{"compound": "Y4Cu3AgSn2", "space_group": "Cm", "method": "HISS", "remark": "doubtful: the cell and its end members may not have kept one structure", "formation energy referenced to the Cmmm phases of Y2Cu2Sn and Y2Ag2Sn [meV per atom]": 8.793}
{"compound": "MnV2S6", "space_group": "C2/m, monoclinic", "method": "LDA", "remark": "doubtful: it includes the strain energy of another functional's geometry", "formation enthalpy [eV per atom]": -0.99}
{"compound": "Ca4PCl5", "space_group": "C2/m, monoclinic", "system": "lattice parameters set to Ca4PBr5 values", "method": "HSE06", "calculated lowest direct bandgap [eV]": 3.140}
{"compound": "rutile VO2", "system": "+2% strain along [110], no Poisson relaxation", "method": "r2SCAN", "magnetic moment [μB per atom]": 0.33}
{"compound": "PbCd2ZnSe4", "space_group": "Pm, monoclinic", "system": "biaxially strained by -2.4% in the (001) plane", "method": "r2SCAN", "frequency of the lowest Γ-point optical mode (negative values denote imaginary frequencies) [cm^-1]": 20.64}
{"compound": "Ag2HgPbTe4", "space_group": "I-42m, tetragonal", "method": "HSE06", "formation enthalpy [eV per atom]": -0.18}
{"compound": "Sr2Ru4Si2AsP", "space_group": "Amm2", "system": "-1% uniaxial strain along [010]", "method": "PBEsol", "volume [Å³/atom]": 17.6}
{"compound": "zinc-blende CdTe", "space_group": "F-43m, cubic", "system": "+3% strain along [001], no Poisson relaxation", "method": "PET-OMat-S (machine-learned potential)", "strain energy [meV per atom]": 4.538, "uniaxial tensile stress (negative in compression) [GPa]": 1.312}
{"compound": "MgZn2SSe2", "space_group": "I-4m2, tetragonal", "system": "biaxially strained by +2% in the (100) plane", "method": "r2SCAN", "calculated lowest direct bandgap [eV]": 2.254}
{"compound": "Be5Sc", "space_group": "P6/mmm, hexagonal", "method": "rMS-RPBEl", "formation enthalpy [eV per atom]": -0.19}
{"compound": "AuGaSe2", "space_group": "I-42d, tetragonal", "system": "lattice parameters set to AgGaSe2 values", "method": "PBEsol", "remark": "without LO-TO splitting", "highest optical phonon frequency at Γ [cm^-1]": 230}
{"compound": "Mn3Pb", "space_group": "P6_3/mmc, hexagonal", "method": "r2SCAN", "remark": "doubtful; without LO-TO splitting", "highest optical phonon frequency at Γ [cm^-1]": 208}
{"compound": "MgCdZn3O5", "space_group": "R3m, rhombohedral", "method": "r2SCAN", "electron effective mass [m₀]": 0.21}
{"compound": "Ti2VCu", "space_group": "P4_2/mmc, tetragonal", "method": "PBEsol", "remark": "without LO-TO splitting", "highest optical phonon frequency at Γ [cm^-1]": 345}
{"compound": "Ag2HgGeS3Te", "space_group": "Cm, monoclinic", "system": "biaxially strained by -1.5% in the (001) plane", "method": "evGW0@r2SCAN", "calculated E_g [eV]": 0.76}
{"compound": "FrPdO2", "space_group": "Cmcm", "method": "PBEsol", "volume [Å³/atom]": 24.6}
{"compound": "YGa4N5", "space_group": "I4/m, tetragonal", "method": "PET-OMAD-S+D3(BJ) (machine-learned potential)", "volume [Å³/atom]": 10.3}
{"compound": "MgMnPt2", "space_group": "Pmmm, orthorhombic", "system": "pressurized to 4.5 GPa", "method": "HSE12", "calculated E_g [eV]": 0.00}
{"compound": "BiGeTe2", "space_group": "R-3m, rhombohedral", "method": "r2SCAN", "volume [Å³/atom]": 29.7}
{"compound": "HfPt", "space_group": "P4/nmm", "method": "PBEsol", "density of electronic states g(E) within roughly 0.4 eV on either side of the Fermi level [states/eV per atom]": 0.801}
{"compound": "double perovskite Sr2AlTaO6", "space_group": "Fm-3m, cubic", "system": "biaxially strained by +2% in the (110) plane", "method": "PET-OMat-S+D3(BJ) (machine-learned potential)", "volume [Å³/atom]": 12.2}
{"compound": "A15 Nb3Ir", "method": "LDA", "volume [Å³/atom]": 16.4, "measured": "volume = 16.92 Å³/atom (diffraction)"}
{"compound": "BaCuAl6", "space_group": "P4/mmm, tetragonal", "method": "SOGGA", "remark": "without LO-TO splitting", "highest optical phonon frequency at Γ [cm^-1]": 396}
{"compound": "Ti5Rh4Al", "space_group": "P4/mmm, tetragonal", "method": "MACE-MPA-0 (machine-learned potential)", "formation enthalpy [eV per atom]": -0.66}